Calculated properties

Ba$_{2}$Zr$_{2}$AsP [Imma] by HSE03 => calculated band gap 0.00 eV
scheelite-type ScVO$_{4}$ [I4$_{1}$/a] by HSE06 => calculated band gap 3.98 eV [measured: ScVO4 (I41/amd): optical gap = 3.49 eV (77 K, lowest band of the luminescence excitation spectrum)]
ScAs$_{3}$Se$_{4}$Te$_{2}$ [Cm], with the lattice vectors of ScSb$_{3}$Se$_{4}$Te$_{2}$ by HSEsol+SOC => calculated band gap 0.76 eV
ZrVB$_{4}$ [P6/mmm], SL with (m, n) = (2, 2) by HSE06 => calculated band gap 0.00 eV
LaRhH$_{6}$ [R$\bar{3}$m] by SG4 => calculated band gap 1.72 eV
Pb$_{2}$SSe [I4$_{1}$/amd], P = 1 GPa by r²SCAN => calculated band gap 0.60 eV [measured: PbS0.5Se0.5 (alloy, Fm-3m) at ambient pressure: band gap = 0.33 eV (300 K)]
Li3Nb3FeOs2Sn3 [Imm2] by mBEEF => calculated band gap 0.59 eV
Fe$_{2}$SnSi [Immm] by LDA => calculated band gap 0.00 eV
In$_{3}$AlSb$_{4}$ [R3m] by DD-r2SCANH+SOC => calculated band gap 0.49 eV
Ba$_{2}$GeO$_{4}$ [I4/mmm], with the lattice vectors of Ba$_{2}$SnO$_{4}$ by sX-LDA => calculated band gap 3.38 eV
2H-WSe2 [P63/mmc] by MN15-L => calculated band gap 1.09 eV [measured: band gap = 1.2 eV (n-type)]
Al$_{6}$MoWCo$_{4}$ [I4/mmm] by r²SCAN => calculated band gap 0.00 eV
Nb$_{3}$CN$_{2}$ [Ima2] by PBEsol => calculated band gap 0.00 eV
SrAlF$_{6}$ [Fm$\bar{3}$m], (001)-plane biaxial strain: +1.2% by HSE06 => calculated band gap 0.00 eV
CsBe4P3 [P4/mmm], at 8 GPa by HISS => calculated band gap 1.46 eV
Mo4IrPt3 [Amm2] by HSE03+SOC => calculated band gap 0.00 eV